First-principles data

With r2SCAN+rVV10, we obtain for IrYTe [F-43m] a bulk modulus B0 of 119 GPa. Calculations on nickel monosilicide [P6/mmm] with DFT (r2SCAN) yield a bulk modulus B0 of 183 GPa. Measurements on NiSi (Pnma) find a bulk modulus of 165 GPa (powder, 300 K, synchrotron X-ray diffraction in a diamond anvil cell).